## LiYS2 (space group I41/amd)
r²SCAN results
calculated band-gap energy: 2.42 eV

## Ba2LaAsO6 (space group Fm-3m)
HSE06 results
calculated band-gap energy: 5.63 eV

## LaV2CoIr (space group Cmcm)
r²SCAN+rVV10 results
calculated band-gap energy: 0.00 eV

## CsRbCaCl4 (space group I4mm), (001) biaxial strain, ε = -1.2%
MS2 results
strain energy per atom: 1.381 meV per atom
average in-plane stress (σxx + σyy)/2 (tensile > 0): -0.601 GPa

## double perovskite Sr2AlTaO6, (110) biaxial strain, ε = +1%
optB88-vdW results
strain energy per atom: 2.771 meV per atom
average in-plane stress (σxx + σyy)/2 (tensile > 0): 3.644 GPa

## Ga7AlP8 (space group R3m)
r²SCAN results
softest optical mode frequency at q = 0 (negative if unstable): 42.20 1/cm
lattice thermal conductivity (κxx + κyy + κzz)/3 at room temperature: 61.10 W m-1 K-1
lattice thermal conductivity perpendicular to the c axis at room temperature: 69.15 W m-1 K-1
κph ∥ c at room temperature: 45.01 W m-1 K-1
mean κ_lat of the monoisotopic crystal at room temperature: 64.64 W m-1 K-1

## B1 YN, under uniaxial strain of -3% in the [001] direction
r²SCAN results
volume: 14.4 A^3/atom
measured: unstrained YN (Fm-3m): volume = 14.65 Å³/atom (diffraction)

## CdHg2Zn3Se6 (space group P3m1)
PET-MAD-S 1.6+D3(BJ) (machine-learned potential) results
remark: without LO-TO splitting
highest-frequency Γ mode without LO–TO splitting: 235 1/cm

## Cd2Hg3Zn3Te8 (space group P3m1)
B1WC results
calculated Eg (direct): 0.759 eV

## Al4GaNAs4 (space group I-4)
GFN1-xTB (tight binding) results
softest optical mode frequency at q = 0 (negative if unstable): 84.82 1/cm

## Ag2Cu2TiSe4 (space group I-42m), on the lattice of Ag2Cu2TiS4
HSE06 results
mean nearest-neighbour (NN) spacing: 2.411 Å
average distance from the Se site to its 5 nearest neighbors: 2.447 Å

## Ta5Rh (space group Cmmm)
HSE06 results
volume: 17.2 A^3/atom

## Sc3CoAl3Sn2 (space group P-62m)
PBEsol results
volume: 18.6 A^3/atom

## CsRb3Te2 (space group P-4m2)
Hartree-Fock results
volume: 61.0 A^3/atom

## ZrGa2 (space group Cmcm)
LDA results
volume: 17.5 A^3/atom
measured: ZrGa2 (Cmmm): volume = 17.69 Å³/atom (diffraction)

## HgZn5S3Se3 (space group P3m1)
PBEsol+D3 results
calculated band-gap energy: 0.98 eV